Relaxed structures from a DFT study of Au on Y's site in YOF (R-3m)

They can include metastable forms and reference structures, such as a clean host or a free molecule. Learned potentials proposed many of the starting structures, and made any amorphous part.

A periodic cell (AuF44O44Y43, charge +3, atomic moments summing to 0.9 μB), relaxed in r2SCAN:
132
Lattice="-1.8981 -1.0959 12.5995 -11.3886 2.1917 -6.2998 3.7962 -10.9587 -6.2998" pbc="T T T"
O -7.568 -8.663 -10.094
O -4.876 -8.243 -9.309
O -7.591 -4.317 -8.55
Au -7.615 -8.83 -8.122
Y -5.651 -5.297 -8.015
Y -3.538 -8.911 -7.748
F -7.286 -6.838 -7.611
F -3.999 -6.699 -7.068
F -9.509 -3.251 -6.956
F -1.751 -9.937 -6.895
F -7.635 -8.82 -5.996
F -9.297 -5.538 -5.725
F -5.804 -5.489 -5.68
F -1.961 -5.546 -5.677
F 0.027 -8.754 -5.581
F -7.611 -2.171 -5.576
F -9.575 1.185 -5.575
F -3.677 -8.764 -5.517
Y 1.831 -9.825 -4.59
Y -3.78 -6.583 -4.553
Y -0.003 -6.566 -4.568
Y -1.87 -9.877 -4.472
Y -7.565 -6.553 -4.521
Y -9.466 -3.271 -4.533
Y -5.682 -3.298 -4.541
Y -7.584 -0.077 -4.533
O -5.705 -7.699 -4.058
O -1.868 -7.663 -3.969
O 1.915 -7.672 -3.992
O -7.586 -4.374 -3.973
O -3.807 -4.413 -4.019
O -5.684 -1.124 -4.003
O -9.526 -1.053 -3.93
O -5.686 -9.862 -2.286
O -7.563 -6.568 -2.301
O -3.786 -6.585 -2.305
O 0.024 -6.557 -2.285
O -9.456 -3.258 -2.252
O -5.659 -3.303 -2.263
O -1.903 -3.289 -2.303
O -7.491 -0.02 -2.279
O -3.771 -0.001 -2.3
O -1.903 -9.871 -2.23
O 1.854 -9.873 -2.248
O -11.41 0.212 -2.213
Y -9.485 -7.669 -1.799
Y -5.655 -7.671 -1.768
Y -1.881 -1.099 -1.752
Y -1.874 -7.662 -1.716
Y 1.904 -7.586 -1.735
Y -7.572 -4.382 -1.702
Y -3.774 -4.398 -1.723
Y -0.009 -4.37 -1.745
Y -9.4 -1.072 -1.665
Y -5.617 -1.147 -1.709
F -7.585 -8.746 -0.782
F 0.044 -8.746 -0.701
F -9.472 -5.508 -0.666
F -5.664 -5.488 -0.659
F -1.885 -5.478 -0.674
F -7.561 -2.182 -0.657
F 0.001 -2.183 -0.667
F -3.789 -8.747 -0.645
F -3.731 -2.176 -0.642
F -9.267 1.087 -0.62
F -0.044 -10.917 0.722
F -9.527 -7.732 0.657
F -5.712 -7.673 0.683
F -1.866 -7.658 0.707
F -7.588 -4.413 0.719
F -3.76 -4.365 0.729
F 0.007 -4.335 0.716
F -9.486 -1.115 0.698
F -5.661 -1.113 0.739
F -1.802 -1.022 0.757
Y -7.647 -8.634 1.456
Y 0.034 -8.768 1.706
Y -3.7 -8.708 1.748
Y -5.666 -5.462 1.737
Y -1.859 -5.457 1.749
Y -9.5 -5.431 1.749
Y -11.397 -2.187 1.716
Y 0.005 -2.201 1.701
Y -9.47 1.068 1.731
Y -7.584 -2.188 1.761
Y -3.8 -2.192 1.758
O 1.954 -9.88 2.24
O -5.743 -9.821 2.311
O -1.873 -9.836 2.296
O -7.623 -6.614 2.345
O -3.773 -6.57 2.294
O 0.062 -6.573 2.263
O -9.493 -3.277 2.304
O -5.702 -3.301 2.304
O -11.384 0.044 2.252
O -7.585 0 2.317
O -1.842 -3.251 2.353
O -3.768 0.017 2.354
O -3.753 -8.796 4.041
O 0.043 -8.759 3.972
O -5.659 -5.462 4.019
O -1.882 -5.49 4.011
O -11.41 -2.16 3.976
O -7.607 -2.173 4.038
O -3.853 -2.208 3.998
Y -11.402 0.011 4.521
Y -1.819 -9.861 4.561
Y -3.76 -6.583 4.563
Y 0.037 -6.567 4.561
Y -5.711 -3.265 4.586
Y -1.964 -3.288 4.615
Y -9.52 -3.227 4.574
Y -3.846 -0.059 4.649
Y -7.616 0.013 4.598
F 0.013 -4.28 5.522
F 0 -10.953 5.614
F -1.853 -7.677 5.613
F -7.59 -4.357 5.626
F -3.781 -4.391 5.612
F -2.139 -1.234 5.692
F -9.545 -1.069 5.667
F -5.745 -1.084 5.676
F 0.022 -6.534 6.966
F -1.881 -3.354 7.011
F -5.688 -3.304 6.993
F -7.717 0.072 7.113
Y -3.801 -4.394 8.029
Y -1.916 -1.118 7.99
Y -5.693 -1.099 8.055
O -1.913 -5.501 8.579
O -3.794 -2.203 8.576
O -1.909 -1.095 10.292

A periodic cell (AuF44O44Y43, charge -4), relaxed in r2SCAN:
132
Lattice="-1.8981 -1.0959 12.5995 -11.3886 2.1917 -6.2998 3.7962 -10.9587 -6.2998" pbc="T T T"
O -7.588 -8.794 -10.779
O -5.544 -7.619 -8.657
O -7.583 -4.387 -8.614
Y -3.831 -8.795 -8.052
Y -5.718 -5.556 -8.047
F -1.887 -9.87 -6.975
F -9.45 -3.291 -6.961
F -3.785 -6.559 -6.929
F -7.575 -6.422 -6.905
F -9.339 1.083 -5.703
F -0.005 -8.768 -5.602
F -9.53 -5.476 -5.58
F -5.633 -5.472 -5.574
F -1.885 -5.469 -5.581
F -7.521 -2.206 -5.642
F -7.586 -8.78 -5.461
F -3.696 -8.684 -5.537
Y -5.707 -9.86 -4.587
Y -1.888 -9.849 -4.552
Y -7.602 -6.593 -4.611
Y -5.69 -3.304 -4.578
Y -7.514 0.025 -4.611
Y 1.929 -9.915 -4.529
Y -3.769 -6.575 -4.541
Y 0.041 -6.591 -4.545
Y -9.549 -3.217 -4.509
O -9.328 -1.027 -4.125
O -5.665 -7.66 -3.993
O -1.853 -7.655 -3.961
O 1.92 -7.663 -4.02
O -7.584 -4.389 -4.042
O -3.769 -4.375 -3.99
O -5.627 -1.113 -4.035
O -7.534 -0.021 -2.368
O -5.679 -9.863 -2.277
O -1.899 -9.859 -2.276
O 1.758 -9.814 -2.337
O -7.588 -6.592 -2.308
O -3.775 -6.574 -2.27
O 0.033 -6.588 -2.257
O -9.366 -3.336 -2.276
O -5.692 -3.298 -2.31
O -1.873 -3.28 -2.273
O -3.783 0.019 -2.281
Au -11.381 1.13 -1.998
Y -7.561 -4.414 -1.756
Y -9.552 -1.121 -1.821
Y -5.705 -1.086 -1.763
Y -5.691 -7.677 -1.741
Y -1.862 -7.676 -1.703
Y 1.942 -7.749 -1.717
Y -9.511 -7.638 -1.725
Y -3.781 -4.379 -1.729
Y 0.023 -4.41 -1.727
Y -1.887 -1.076 -1.716
F -3.79 -8.761 -0.684
F -7.586 -8.744 -0.715
F -5.695 -5.499 -0.705
F -1.894 -5.473 -0.679
F -9.492 -5.438 -0.715
F -7.591 -2.169 -0.697
F -3.85 -2.221 -0.743
F 0.005 -2.185 -0.67
F -0.029 -8.755 -0.64
F -9.081 0.916 -0.495
F -9.484 -7.567 0.633
F -7.598 -4.375 0.65
F -3.842 -4.414 0.646
F 0.005 -4.408 0.605
F -2.05 -1.093 0.588
F -5.687 -7.667 0.669
F -1.917 -7.65 0.703
F -5.735 -1.091 0.656
F -0.085 -10.884 0.751
F -9.502 -1.162 0.767
Y -9.49 -5.488 1.718
Y -5.705 -5.5 1.737
Y 0.008 -2.295 1.735
Y -7.614 -2.193 1.718
Y -3.868 -2.172 1.694
Y -7.615 -8.814 1.753
Y -0.011 -8.756 1.759
Y -3.792 -8.738 1.752
Y -1.841 -5.395 1.819
Y -11.378 -2.197 1.775
O -2.05 -3.212 2.175
O -5.635 -9.871 2.253
O 1.874 -9.855 2.307
O -1.922 -9.844 2.332
O -7.604 -6.561 2.259
O -3.805 -6.564 2.296
O -0.012 -6.606 2.277
O -9.482 -3.304 2.314
O -5.744 -3.318 2.26
O -11.381 -0.02 2.33
O -7.578 0.003 2.294
O -3.845 -0.017 2.271
O -0.004 -4.043 3.319
O -3.841 -2.231 3.941
O -3.803 -8.762 4.03
O -0.013 -8.714 4.027
O -5.706 -5.49 4.005
O -7.573 -2.199 3.993
O -2.023 -5.536 4.06
O -11.375 -2.199 4.055
Y 0.004 -6.401 4.512
Y -5.678 -3.301 4.545
Y -1.825 -3.313 4.494
Y -7.572 -0.008 4.55
Y -1.892 -9.822 4.586
Y -3.846 -6.596 4.59
Y -9.467 -3.324 4.576
Y -11.382 0.014 4.59
Y -3.754 -0.033 4.553
F 0 -10.919 5.591
F -7.572 -4.399 5.61
F -3.802 -4.371 5.638
F -9.409 -1.121 5.567
F -5.685 -1.128 5.616
F -1.909 -7.673 5.656
F 0.009 -4.387 5.781
F -2.285 -1.278 5.807
F 0.003 -6.579 6.996
F -5.672 -3.304 6.983
F -7.521 0.016 6.953
F -1.88 -3.366 7.075
Y -3.771 -4.374 8.044
Y -5.663 -1.081 8.043
Y -1.867 -1.09 8.022
O -1.887 -5.51 8.626
O -3.792 -2.187 8.599
O -1.895 -1.089 10.325

A periodic cell (AuF44O44Y43, charge -3, atomic moments summing to 0.7 μB), relaxed in r2SCAN:
132
Lattice="-1.8981 -1.0959 12.5995 -11.3886 2.1917 -6.2998 3.7962 -10.9587 -6.2998" pbc="T T T"
O -7.594 -8.818 -10.83
O -5.274 -7.494 -8.688
O -7.591 -4.297 -8.69
Au -7.587 -8.041 -8.301
Y -3.757 -8.808 -8.022
Y -5.75 -5.487 -8.042
F -1.869 -9.891 -6.964
F -9.475 -3.289 -6.974
F -3.671 -6.557 -6.881
F -7.594 -5.77 -6.633
F -9.364 1.01 -5.689
F 0.008 -8.778 -5.6
F -3.745 -8.742 -5.571
F -1.842 -5.456 -5.551
F -7.575 -2.22 -5.63
F -5.518 -5.461 -5.541
F -7.598 -8.739 -5.425
Y -1.889 -9.877 -4.55
Y -5.717 -9.841 -4.614
Y -7.605 -6.595 -4.555
Y -9.501 -3.294 -4.556
Y -5.682 -3.325 -4.57
Y -7.567 -0.029 -4.591
Y 1.911 -9.881 -4.536
Y -3.758 -6.576 -4.538
Y 0.027 -6.583 -4.534
O -1.86 -7.682 -3.973
O -5.664 -7.65 -3.981
O 1.916 -7.634 -4.044
O -7.601 -4.386 -4
O -3.752 -4.372 -3.959
O -9.445 -1.112 -4.045
O -5.66 -1.134 -4.022
O 1.49 -9.699 -2.377
O -11.398 -0.174 -2.378
O -5.699 -9.863 -2.298
O -1.928 -9.882 -2.28
O -7.601 -6.581 -2.276
O -3.775 -6.587 -2.254
O 0.018 -6.574 -2.262
O -9.51 -3.271 -2.302
O -5.704 -3.315 -2.3
O -1.882 -3.286 -2.263
O -7.547 -0.033 -2.331
O -3.793 -0.017 -2.284
Y -5.698 -1.124 -1.752
Y -9.523 -1.034 -1.759
Y -9.504 -7.67 -1.719
Y -5.692 -7.678 -1.73
Y -1.865 -7.691 -1.71
Y 1.953 -7.678 -1.736
Y -7.617 -4.374 -1.748
Y -3.79 -4.393 -1.722
Y 0.018 -4.389 -1.712
Y -1.882 -1.096 -1.719
F -7.588 -8.772 -0.689
F -3.805 -8.782 -0.676
F -5.708 -5.491 -0.691
F -1.889 -5.482 -0.667
F -9.509 -5.428 -0.733
F -7.6 -2.195 -0.708
F -3.849 -2.243 -0.723
F 0.001 -2.195 -0.698
F -0.115 -8.748 -0.583
F -9.312 1.032 -0.631
F -9.495 -7.563 0.627
F -7.604 -4.363 0.644
F -2.035 -1.165 0.616
F -0.056 -10.938 0.729
F -5.696 -7.681 0.688
F -1.961 -7.652 0.733
F -3.826 -4.426 0.673
F 0 -4.399 0.69
F -9.505 -1.106 0.685
F -5.731 -1.124 0.655
F 1.729 -7.653 0.78
Y -9.496 -5.464 1.701
Y -5.728 -5.503 1.744
Y -11.388 -2.181 1.737
Y -7.607 -2.186 1.71
Y -3.827 -2.218 1.716
Y 0 -2.205 1.741
Y -7.612 -8.781 1.755
Y -3.817 -8.785 1.753
Y -0.037 -8.755 1.764
Y -1.933 -5.474 1.767
O -5.646 -9.934 2.238
O -7.616 -6.535 2.238
O -1.924 -9.878 2.32
O 1.855 -9.846 2.319
O -3.828 -6.582 2.321
O -0.056 -6.552 2.331
O -5.73 -3.319 2.27
O -1.951 -3.303 2.256
O -9.493 -3.247 2.261
O -3.855 -0.071 2.252
O -11.39 -0.012 2.296
O -7.602 -0.001 2.276
O -3.773 -8.78 4.02
O -0.025 -8.756 4.04
O -5.716 -5.486 4.02
O -1.932 -5.466 4.035
O -11.376 -2.189 4.028
O -7.577 -2.2 3.981
O -3.841 -2.236 3.976
Y -9.48 -3.287 4.546
Y -7.606 -0.009 4.546
Y -1.899 -9.872 4.585
Y -3.824 -6.581 4.586
Y -0.024 -6.542 4.574
Y -5.701 -3.313 4.554
Y -1.879 -3.233 4.555
Y -11.391 0.006 4.573
Y -3.834 -0.049 4.58
F -0.003 -10.964 5.607
F -1.915 -7.676 5.637
F -7.599 -4.377 5.617
F -3.818 -4.396 5.639
F -0.005 -4.398 5.647
F -9.422 -1.122 5.572
F -5.711 -1.143 5.624
F -2.086 -1.181 5.685
F -0.019 -6.558 6.979
F -5.683 -3.317 6.993
F -1.893 -3.328 7.015
F -7.548 -0.022 6.964
Y -5.685 -1.108 8.043
Y -1.881 -1.072 7.998
Y -3.772 -4.381 8.053
O -1.878 -5.483 8.632
O -3.789 -2.194 8.596
O -1.894 -1.091 10.307

A periodic cell (AuF22O22Y21, charge -2), relaxed in r2SCAN with forces of up to 0.14 eV/Å left:
66
Lattice="7.5924 -6.5752 0 -7.5924 -2.1917 6.2998 -1.8981 -7.6711 -6.2998" pbc="T T T"
F 0.08 -8.836 -5.654
Y 1.903 -9.858 -4.562
Y -1.925 -9.836 -4.579
O -1.953 -7.645 -4.571
Y 3.767 -13.147 -4.54
O 3.817 -10.952 -4.031
O -0.011 -10.932 -3.98
O 1.879 -7.655 -4.011
O 1.94 -9.891 -2.363
O 0.009 -13.129 -2.253
O -1.967 -9.948 -2.281
O 5.673 -9.812 -2.288
O -3.92 -6.506 -2.34
O 0.061 -6.487 -2.243
Au -1.2 -8.075 -2.115
Y 3.81 -11.012 -1.736
Y -3.85 -10.938 -1.725
Y 0.025 -10.934 -1.711
Y -5.642 -7.662 -1.723
Y 1.898 -7.706 -1.725
Y 5.657 -7.648 -1.712
Y -0.058 -4.362 -1.683
F -5.687 -12.06 -0.707
F -1.942 -12.014 -0.725
F -7.601 -8.77 -0.665
F 3.717 -8.779 -0.694
F 1.901 -5.452 -0.672
F -0.042 -2.169 -0.659
F 1.874 -12.011 -0.64
F -3.991 -8.858 -0.592
F -1.914 -5.268 -0.575
F 0.561 -9.097 -0.363
F -1.866 -14.094 0.631
F 5.539 -7.74 0.634
F -3.801 -10.99 0.712
F -5.763 -7.611 0.721
F -3.874 -4.367 0.742
F 0.043 -4.352 0.725
F 3.774 -4.371 0.694
F -0.082 -11.1 0.755
F -1.889 -7.661 0.83
F 1.943 -7.544 0.766
Y -7.634 -8.76 1.718
Y 3.742 -8.768 1.733
Y -3.799 -8.745 1.711
Y -1.919 -5.483 1.721
Y -1.919 -12.041 1.754
Y -0.043 -8.725 1.771
Y -5.751 -5.468 1.77
Y 1.901 -5.452 1.778
O 1.833 -9.855 2.317
O -1.923 -9.846 2.318
O -3.841 -6.559 2.311
O 3.776 -6.59 2.312
O 0.004 -6.529 2.33
O -1.93 -3.281 2.288
O -7.63 -6.592 2.362
O -3.815 -8.756 4.026
O -0.037 -8.737 4.048
O -5.729 -5.45 4.046
O -1.93 -5.482 4.013
O -3.848 -2.209 3.983
Y -3.829 -6.566 4.571
Y -0.012 -6.535 4.592
Y -5.733 -3.259 4.581
F -1.927 -7.642 5.625

A periodic cell (AuF22O22Y21, charge +4), relaxed in HSE06:
66
Lattice="7.5924 -6.5752 0 -7.5924 -2.1917 6.2998 -1.8981 -7.6711 -6.2998" pbc="T T T"
F 0.028 -8.671 -5.422
Y 3.697 -13.171 -4.567
Y 1.857 -10.058 -4.521
Y -1.89 -9.862 -4.513
O 3.781 -11.06 -3.969
O 1.886 -14.211 -3.898
O -0.081 -10.967 -3.876
O -1.883 -7.571 -3.746
O 1.556 -7.441 -3.64
O 0.64 -6.979 -2.817
O -5.737 -9.883 -2.263
O 1.999 -9.847 -2.29
O 5.691 -9.769 -2.257
O -0.073 -13.135 -2.2
O -1.928 -9.635 -2.162
O -3.859 -6.628 -2.226
Au -1.927 -7.739 -1.796
Y 3.866 -10.95 -1.72
Y -5.769 -7.73 -1.662
Y 5.746 -7.604 -1.744
Y 0.031 -4.186 -1.681
Y -3.883 -10.945 -1.629
Y 0.059 -10.945 -1.614
Y 2.168 -7.818 -1.36
F -1.612 -5.751 -1.34
F 1.7 -5.594 -0.757
F 1.935 -12.05 -0.681
F -7.637 -8.778 -0.714
F -5.699 -12.057 -0.589
F -2.023 -11.87 -0.597
F 0.268 -8.825 -0.568
F 0.078 -2.154 -0.625
F -4.069 -8.932 -0.524
F 3.941 -8.792 -0.53
F -1.946 -7.737 0.304
F -1.988 -14.236 0.635
F -3.566 -4.474 0.609
F -0.113 -4.354 0.68
F 3.667 -4.431 0.722
F 0.014 -11.055 0.753
F -5.788 -7.695 0.799
F 5.819 -7.617 0.805
F 2.024 -7.635 0.853
F -4.06 -10.867 1.139
Y -7.78 -8.574 1.472
Y -3.634 -8.673 1.688
Y -1.942 -11.994 1.796
Y 0.083 -8.799 1.752
Y 3.864 -8.768 1.849
Y -5.674 -5.502 1.753
Y 1.837 -5.492 1.852
Y -1.88 -5.418 1.853
O 1.973 -9.914 2.272
O -1.838 -9.783 2.265
O -3.741 -6.581 2.296
O -0.057 -6.602 2.285
O -7.668 -6.61 2.389
O -1.824 -3.249 2.447
O -3.8 -8.826 3.991
O 0.041 -8.769 4.014
O -5.667 -5.482 4.006
O -1.941 -5.471 4.06
Y -0.065 -6.577 4.539
Y -5.676 -3.301 4.548
Y -3.81 -6.609 4.556
F -1.966 -7.689 5.643

A periodic cell (AuF22O22Y21, charge +3, net moment 1 μB), relaxed in HSE06 with forces of up to 0.46 eV/Å left:
66
Lattice="7.5924 -6.5752 0 -7.5924 -2.1917 6.2998 -1.8981 -7.6711 -6.2998" pbc="T T T"
F -0.099 -8.702 -5.511
Y 3.705 -13.139 -4.559
Y -1.91 -9.862 -4.507
Y 1.849 -9.938 -4.479
O 1.894 -14.202 -3.906
O 3.771 -11.034 -3.949
O -0.081 -10.937 -3.875
O 1.805 -7.614 -3.937
O -1.901 -7.574 -3.727
O 0.805 -7.126 -2.96
O -5.746 -9.875 -2.264
O 5.685 -9.779 -2.257
O -0.053 -13.13 -2.214
O 1.991 -9.868 -2.249
O -3.846 -6.621 -2.212
O -1.946 -9.627 -2.145
Au -1.929 -7.735 -1.78
Y 3.861 -10.941 -1.707
Y -5.765 -7.72 -1.661
Y 5.738 -7.608 -1.726
Y 0.033 -4.208 -1.692
Y -3.891 -10.939 -1.596
Y 0.063 -10.934 -1.616
Y 2.13 -7.793 -1.405
F -1.604 -5.75 -1.312
F 1.932 -12.03 -0.673
F -1.968 -11.924 -0.654
F -7.622 -8.771 -0.71
F 1.688 -5.568 -0.717
F -5.735 -12.028 -0.587
F 0.239 -8.813 -0.558
F 0.023 -2.177 -0.648
F -4.096 -8.912 -0.512
F 3.928 -8.801 -0.535
F -1.96 -7.729 0.323
F -3.583 -4.48 0.633
F -1.949 -14.253 0.681
F -0.127 -4.352 0.699
F 3.671 -4.398 0.728
F -0.004 -11.042 0.764
F -5.796 -7.609 0.753
F 2.007 -7.623 0.84
F 5.803 -7.612 0.805
F -3.919 -10.966 0.944
Y -7.688 -8.632 1.523
Y -1.934 -12.011 1.797
Y 0.045 -8.787 1.758
Y 3.845 -8.758 1.846
Y -3.746 -8.722 1.757
Y -5.683 -5.497 1.766
Y 1.848 -5.473 1.844
Y -1.897 -5.433 1.873
O 1.948 -9.897 2.278
O -1.875 -9.788 2.292
O -3.758 -6.598 2.321
O -0.057 -6.589 2.305
O -7.655 -6.612 2.401
O -1.846 -3.253 2.454
O 0.026 -8.755 4.026
O -5.671 -5.469 4.019
O -3.784 -8.795 4.063
O -1.948 -5.469 4.082
Y -3.817 -6.597 4.591
Y -0.051 -6.559 4.567
Y -5.694 -3.291 4.564
F -1.94 -7.663 5.673

A periodic cell (AuF22O22Y21, charge +2), relaxed in HSE06 with forces of up to 0.45 eV/Å left:
66
Lattice="7.5924 -6.5752 0 -7.5924 -2.1917 6.2998 -1.8981 -7.6711 -6.2998" pbc="T T T"
F -0.042 -8.772 -5.518
Y 3.664 -13.076 -4.781
Y -1.946 -9.994 -4.598
Y 1.849 -9.819 -4.508
O -1.944 -7.656 -4.348
O -0.042 -10.988 -3.958
O 1.883 -7.575 -3.997
O 1.98 -14.16 -3.865
O 3.748 -11.069 -3.872
O -2.555 -7.341 -3.063
O 1.859 -9.773 -2.266
O 5.68 -9.764 -2.309
O -0.041 -13.197 -2.239
O -1.934 -9.891 -2.209
O -0.043 -6.531 -2.197
Au -1.268 -8.057 -1.856
Y 5.694 -7.614 -1.761
Y 0.052 -11.065 -1.737
Y -3.879 -10.956 -1.684
Y 3.822 -10.736 -1.659
Y -5.839 -7.823 -1.655
Y 1.988 -7.58 -1.744
Y -0.098 -4.342 -1.679
F 2.289 -12.274 -1.169
F -1.935 -12.017 -0.693
F 3.771 -8.695 -0.705
F 1.896 -5.476 -0.687
F -2.058 -5.296 -0.66
F -5.747 -12.028 -0.643
F -7.62 -8.801 -0.624
F -4.004 -8.771 -0.644
F 0.063 -8.803 -0.608
F -0.054 -2.174 -0.628
F 0.145 -11.113 0.565
F -1.939 -14.175 0.677
F 5.588 -7.659 0.676
F 1.94 -7.624 0.749
F -5.813 -7.517 0.681
F -0.009 -4.394 0.701
F 3.745 -4.351 0.692
F -3.967 -4.293 0.713
F -3.836 -11.021 0.773
F -1.897 -7.636 0.824
Y -7.521 -8.658 1.711
Y -3.745 -8.718 1.692
Y -1.955 -5.499 1.723
Y -1.92 -12.056 1.75
Y 3.763 -8.759 1.788
Y -0.026 -8.696 1.815
Y 1.884 -5.495 1.78
Y -5.734 -5.433 1.838
O -1.864 -9.872 2.256
O -3.859 -6.537 2.302
O -0.015 -6.519 2.33
O -1.921 -3.282 2.315
O 1.819 -9.828 2.353
O -7.639 -6.574 2.371
O -3.767 -8.727 3.972
O -1.964 -5.451 4.015
O -3.878 -2.245 4.002
O -0.04 -8.711 4.054
O -5.765 -5.46 4.05
Y -3.853 -6.53 4.539
Y -0.079 -6.517 4.569
Y -5.765 -3.298 4.6
F -1.958 -7.621 5.602

A periodic cell (AuF22O22Y21, charge +1, net moment 1 μB), relaxed in HSE06 with forces of up to 0.12 eV/Å left:
66
Lattice="7.5924 -6.5752 0 -7.5924 -2.1917 6.2998 -1.8981 -7.6711 -6.2998" pbc="T T T"
F -0.056 -8.763 -5.572
Y 3.757 -13.139 -4.632
Y -1.924 -9.97 -4.62
Y 1.875 -9.848 -4.514
O -0.002 -10.978 -3.96
O 1.897 -7.638 -4.005
O 3.74 -11.015 -3.928
O -1.892 -7.691 -3.934
O 0.012 -13.188 -2.272
O -5.746 -9.89 -2.304
O -1.93 -9.914 -2.294
O 5.668 -9.81 -2.311
O -3.864 -6.497 -2.321
O 0 -6.534 -2.306
O 1.888 -9.811 -2.235
Au -1.148 -8.12 -2.211
Y 5.69 -7.63 -1.757
Y 0.056 -11.06 -1.71
Y -3.865 -10.951 -1.71
Y 3.835 -10.866 -1.654
Y -5.729 -7.754 -1.698
Y 1.999 -7.622 -1.745
Y -0.072 -4.353 -1.719
F -1.894 -12.069 -0.695
F 1.912 -12.069 -0.71
F -5.74 -12.031 -0.659
F -7.602 -8.776 -0.667
F 3.831 -8.705 -0.665
F 1.885 -5.487 -0.71
F -0.042 -2.2 -0.679
F -3.952 -8.826 -0.645
F -0.063 -8.733 -0.632
F -1.94 -5.282 -0.615
F -1.921 -14.299 0.718
F -3.804 -11.029 0.726
F -0.011 -10.953 0.673
F 1.89 -7.666 0.685
F -5.748 -7.624 0.704
F 5.753 -7.628 0.72
F 0.046 -4.378 0.703
F 3.778 -4.381 0.699
F -3.883 -4.323 0.72
F -1.915 -7.643 0.857
Y -7.528 -8.705 1.672
Y -3.763 -8.723 1.691
Y -1.935 -5.506 1.724
Y -1.926 -12.045 1.753
Y 3.767 -8.772 1.767
Y -0.046 -8.727 1.777
Y 1.898 -5.496 1.756
Y -5.734 -5.441 1.767
O -1.905 -9.874 2.297
O 1.851 -9.835 2.32
O -7.628 -6.572 2.307
O 3.82 -6.563 2.329
O -3.857 -6.536 2.304
O 0.005 -6.537 2.325
O -1.912 -3.286 2.296
O -3.778 -8.733 3.986
O -0.031 -8.736 4.03
O -5.75 -5.462 4.022
O -1.938 -5.465 4.018
Y -3.837 -6.54 4.546
Y -0.041 -6.547 4.552
Y -5.739 -3.293 4.564
F -1.932 -7.648 5.627

A periodic cell (AuF22O22Y21), relaxed in HSE06 with forces of up to 0.22 eV/Å left:
66
Lattice="7.5924 -6.5752 0 -7.5924 -2.1917 6.2998 -1.8981 -7.6711 -6.2998" pbc="T T T"
F -0.042 -8.764 -5.591
Y -1.924 -9.963 -4.627
Y 3.725 -13.111 -4.503
Y 1.888 -9.844 -4.526
O -0.01 -10.966 -3.967
O 3.782 -10.912 -4.004
O -1.863 -7.69 -3.954
O 1.896 -7.645 -4.004
O -3.989 -6.468 -2.365
O 0.012 -13.171 -2.279
O -1.936 -9.905 -2.301
O 1.883 -9.838 -2.251
O 5.683 -9.828 -2.305
O 0.014 -6.532 -2.314
Au -1.156 -8.104 -2.207
Y 0.05 -11.054 -1.716
Y 3.816 -11 -1.717
Y -3.865 -10.938 -1.71
Y -5.645 -7.688 -1.74
Y 2.002 -7.652 -1.738
Y 5.677 -7.646 -1.73
Y -0.072 -4.351 -1.717
F -1.889 -12.069 -0.694
F -5.726 -12.035 -0.659
F -7.595 -8.77 -0.669
F 3.823 -8.711 -0.659
F 1.893 -5.496 -0.701
F -0.035 -2.198 -0.674
F 1.852 -12.034 -0.632
F -3.955 -8.85 -0.625
F -0.074 -8.739 -0.628
F -1.906 -5.299 -0.607
F -1.912 -14.304 0.729
F -3.792 -10.986 0.7
F -0.035 -10.923 0.694
F 1.845 -7.691 0.664
F -5.726 -7.622 0.71
F 5.762 -7.626 0.735
F -3.865 -4.352 0.72
F 0.05 -4.38 0.703
F 3.771 -4.369 0.723
F -1.916 -7.648 0.859
Y 3.768 -8.781 1.745
Y -7.522 -8.695 1.654
Y -3.768 -8.729 1.692
Y -1.932 -5.504 1.722
Y -1.928 -12.029 1.754
Y -0.052 -8.733 1.788
Y 1.892 -5.501 1.755
Y -5.724 -5.444 1.771
O -1.916 -9.861 2.321
O 1.85 -9.841 2.319
O -7.613 -6.568 2.304
O 3.756 -6.616 2.265
O -3.848 -6.541 2.321
O -0.001 -6.544 2.336
O -1.901 -3.292 2.288
O -3.79 -8.744 3.994
O -0.028 -8.747 4.038
O -5.737 -5.458 4.037
O -1.931 -5.461 4.02
O -3.829 -2.224 3.981
Y -3.82 -6.554 4.566
Y -0.033 -6.556 4.574
Y -5.72 -3.273 4.563
F -1.936 -7.645 5.616

A periodic cell (AuF22O22Y21, charge -1, net moment 1 μB), relaxed in HSE06:
66
Lattice="7.5924 -6.5752 0 -7.5924 -2.1917 6.2998 -1.8981 -7.6711 -6.2998" pbc="T T T"
F 0.029 -8.802 -5.625
Y -1.919 -9.922 -4.596
Y 3.754 -13.124 -4.512
Y 1.897 -9.85 -4.54
O -1.895 -7.672 -4.212
O -0.003 -10.955 -3.973
O 3.802 -10.93 -4.015
O 1.897 -7.65 -4.007
O -3.956 -6.479 -2.352
O 0.01 -13.152 -2.272
O -1.954 -9.949 -2.301
O 1.912 -9.861 -2.307
O 5.685 -9.822 -2.307
O 0.056 -6.498 -2.289
Au -1.286 -8.029 -2.179
Y 0.031 -10.985 -1.72
Y 3.816 -11 -1.732
Y -3.85 -10.943 -1.726
Y -5.639 -7.669 -1.739
Y 1.938 -7.676 -1.736
Y 5.671 -7.652 -1.73
Y -0.058 -4.361 -1.711
F -5.697 -12.056 -0.69
F -1.909 -12.048 -0.704
F -7.594 -8.776 -0.667
F 3.776 -8.752 -0.687
F 1.912 -5.469 -0.684
F -0.028 -2.183 -0.668
F 1.856 -12.019 -0.643
F -3.978 -8.858 -0.61
F -1.906 -5.27 -0.592
F 0.192 -8.888 -0.526
F -1.891 -14.209 0.679
F -3.794 -10.989 0.708
F -0.05 -11.011 0.736
F 5.658 -7.688 0.684
F -5.739 -7.615 0.715
F 1.916 -7.622 0.716
F -3.873 -4.362 0.728
F 0.057 -4.37 0.715
F 3.78 -4.367 0.717
F -1.904 -7.655 0.831
Y -1.914 -12.04 1.749
Y 3.767 -8.77 1.739
Y -7.555 -8.721 1.694
Y -3.779 -8.738 1.701
Y -1.926 -5.5 1.719
Y -0.044 -8.735 1.758
Y -5.733 -5.451 1.768
Y 1.904 -5.485 1.768
O -1.917 -9.852 2.315
O 1.845 -9.842 2.311
O -7.614 -6.576 2.324
O -3.841 -6.554 2.317
O 3.777 -6.597 2.29
O 0.004 -6.546 2.328
O -1.915 -3.296 2.282
O -3.801 -8.754 4.004
O -0.026 -8.745 4.034
O -5.727 -5.457 4.03
O -1.921 -5.48 4.009
O -3.835 -2.215 3.977
Y -3.818 -6.564 4.562
Y -0.017 -6.548 4.577
Y -5.718 -3.27 4.563
F -1.926 -7.652 5.624
